DFT results

Task: estimate the r²SCAN result for the (100) surface plane of La$_{5}$Pt$_{2}$O$_{12}$ (C2/m, #12) (terminated by 2 La, with 2 O beneath).
Answer: isotropic surface stress f (tensile positive) 0.5 N/m

Task: estimate the HSE result for the W$_{Hf}$-S$_{O}$ associate in monoclinic hafnium oxide (remark: S_O–W_Hf(+8) may not be converged; the host may rearrange around S_O–W_Hf(+8); the host may rearrange around S_O(+6); S_O(+6) may not be converged; a level of S_O–W_Hf may be missing).
Answer: pairing energy (S$_{O}$[6+] + W$_{Hf}$[2+] → (S$_{O}$–W$_{Hf}$)[8+], energy released on pairing) -2.05 eV

Q: What does r²SCAN with HSE06 band edges give for O vacancy in Mg2Te2O7 (Cm) (site 4b at 0.39 0.19 0.68, in equilibrium with the phases into which the crystal would decompose) (remark: further charges may be stable; From another starting structure this defect rearranged the whole cell, so a lower form exists, its energies are upper limits, and its levels may be wrong)?
A: The formation energy (E$_{F}$ = E$_{g}$/2) is 0.84 eV.

Q: What does r²SCAN+rVV10 give for AgSeS$_{2}$O$_{8}$ (C2/m, #12)?
A: The average volume per atom is 13 Å3/atom.

Task: estimate the HSE result for a Mg$_{Al}$ center in ordered Ga$_{0.5}$Al$_{1.5}$O$_{3}$ (P$\bar{1}$, #2) (site 2i at 0.32 0.08 0.68) (remark: further charges may be stable).
Answer: FWHM at 300 K of the luminescence from electron capture by a centre of charge 0 0.76 eV

Q: What does r²SCAN+rVV10 with HSE06 band edges give for a F$_{Te}$ center in ordered Mg$_{0.5}$Cd$_{0.5}$Te (I$\bar{4}$2d, #122) (in the growth that favours it most)?
A: The E$_{form}$ at the VBM (q = +1) is 0.43 eV, the E$_{form}$ at the VBM (q = -1) is 3.50 eV, the E$_{form}$ at the VBM (q = -2) is 6.49 eV and the E$_{form}$ at the VBM (q = -3) is 9.25 eV.

Task: estimate the r²SCAN+rVV10 result for hafnium molybdate (HfMo$_{2}$O$_{8}$) (P$\bar{3}$m1, #164).
Answer: calculated E$_{g}$ (monolayer) 3.90 eV, calculated smallest direct gap of the isolated layer 4.00 eV and calculated E$_{g}$ (monolayer, with SOC) 3.83 eV

Task: estimate the r²SCAN+rVV10 result for the (0001) surface plane of 1T-niobium diselenide (Se-terminated, with Nb beneath).
Answer: work function φ 5.1 eV
When NbSe2 (P63/mmc) is measured, the work function is 5.9 eV.

Task: estimate the DD-RSH-CAM result for a Pb$_{Bi}$ center in tetragonal β-bismuth oxide.
Answer: (−/+) thermodynamic transition level above the valence band edge 1.53 eV and (−/+) thermodynamic transition level below the conduction band edge 1.74 eV

Q: What does r²SCAN+rVV10 with HSE06 band edges give for Ca on Cs's site in CsOH·3H2O (P21/c)?
A: The (0/+) thermodynamic transition level above the valence band edge is 5.71 eV and the (0/+) thermodynamic transition level below the conduction band edge is 0.80 eV.

Q: What does r²SCAN with HSE06 band edges give for an Al$_{Hf}$ center in Ca$_{6}$HfO$_{8}$ (Fm$\bar{3}$m, #225)?
A: The (−/0) thermodynamic transition level above the valence band edge is 1.53 eV and the (−/0) thermodynamic transition level below the conduction band edge is 4.32 eV.

Task: estimate the r²SCAN+rVV10 result for Al and In on each other's sites in CuAu-ordered InAlAs2 (P-4m2) (charge: 0).
Answer: energy cost of swapping two nearby atoms -0.06 eV